crystal & symmetry & case & method & remark & theoretical electronic band gap [eV] & observed \\
\hline
β-trisilicon tetranitride & - & under +4.5% shear between [11$\bar{2}$0] and [1$\bar{1}$00] & DFT (PBE) & - & 4.30 & unstrained Si3N4 (amorphous): band gap = 5.0 eV (stoichiometric) \\
ordered Ga$_{1.5}$Al$_{0.5}$O$_{3}$ & R3 & - & DFT (PBE) & - & 3.00 & Ga1.5Al0.5O3 (alloy, monoclinic beta, C2/m): band gap = 5.15 eV (film, XPS energy loss onset) \\
trigonal elemental selenium & - & +2% [0001] uniaxial strain & PBEsol+D3(BJ) & doubtful: the gap is so narrow that the bands may be crossed or inverted & 0.12 & unstrained Se (P3121): band gap = 1.85 eV (300 K) \\
PbGa$_{2}$Te$_{4}$ & I$\bar{4}$m2 & - & DFT (PBE) & - & 0.00 & - \\
vacancy-ordered double perovskite cesium hexaiodostannate(IV) & - & - & HSEsol & - & 0.63 & - \\
WZ indium(III) phosphide & - & - & DFT (PBE) & - & 0.72 & InP (P63mc): band gap = 1.42 eV (nanostructure, 300 K, photoluminescence) \\
GaAl$_{2}$B$_{3}$N$_{6}$ & Cm & +1.5% [100] uniaxial strain & HSE06@PBE & - & 5.52 & - \\
marcasite-type iron diselenide & Pnnm & +1% isotropic strain within the (010) plane & B3LYP & - & 1.93 & unstrained FeSe2 (orthorhombic, Pnnm): band gap = 1.0 eV \\
InGaAs2 & P3m1 & - & PBE0 & - & 1.14 & Ga0.5In0.5As (alloy): band gap = 0.8 eV (polycrystal, 100 K, direct, n = 5e16 to 2.5e18 cm-3, photoconductivity) \\
ordered TiPtSi$_{0.5}$Ge$_{0.5}$ & P$\bar{4}$m2 & -2.4% [100] uniaxial strain & GW (G0W0@PBEsol) & - & 1.13 & - \\
W2Mo2Se7Te & Cm & +1.5% biaxial strain in the (100) plane & DFT-LDA & - & 0.70 & - \\
ordered In$_{0.5}$Ga$_{0.5}$P$_{0.5}$As$_{0.5}$ & R3m & at the lattice parameters of InAlPAs & MS2 & doubtful: so small a gap may close between the k-points & 0.10 & - \\